Calculated properties

When In2GaAs2Sb (P-3m1) (+1.12% shear strain between [0001] and [1-100]) is calculated with PET-MAD-S 1.6 (machine-learned potential), the energy difference ΔE with respect to the unstrained lattice is 0.312 meV per atom and the shearing stress is 0.404 GPa.
We ran MACE-MPA-0 (machine-learned potential) on YZnSbO (R-3m) and found that its wavenumber of the lowest-lying optical phonon at the Brillouin zone centre (negative if imaginary) is 52.77 1/cm.
We ran HSE on NaFeO6I (P312) and found that its formation enthalpy is -0.85 eV per atom.
When Mg3Au4Sn (Im-3m) is calculated with OFR2, the DOS within ~0.2 eV of EF is 0.304 states/eV per atom.
When Pt8NiAu (P4/m) is calculated with MS-B86bl (remark: doubtful: it includes the strain energy of another functional's geometry), the formation enthalpy is 0.00 eV per atom.
When Sc5Ga3N8 (Pmmm) is calculated with HSE, the atomic volume is 10.7 Å³ per atom.
When PbZrO3 (Pbam) is measured, the volume is 14.25 Å³/atom (300 K, diffraction). When lead zirconate (P2_1/m) is calculated with GGA-PBEsol, the atomic volume is 13.7 Å³ per atom.
We ran SevenNet-l3i5 (machine-learned potential) on Ca4Ag3AuAs4 (Imm2) (cell parameters taken from Ca4Ag3AuP4) (remark: without LO-TO splitting) and found that its highest Γ-point phonon frequency is 231 1/cm.
When HfNbSi2O7 (C2) is calculated with r²SCAN, the wavenumber of the lowest-lying optical phonon at the Brillouin zone centre (negative if imaginary) is 131.0 1/cm.
We ran GGA-PBEsol on MgCu2SnSSe3 (Cm) and found that its bulk modulus K is 64 GPa.
When In2AlGaP2Sb2 (Pm) is calculated with TM (remark: doubtful: the gap is so narrow that the bands may be inverted), the conduction-band effective mass is 0.07 m0.
When In2SbBi (I-42d) is calculated with MACE-MPA-0 (machine-learned potential), the formation enthalpy is -0.05 eV per atom.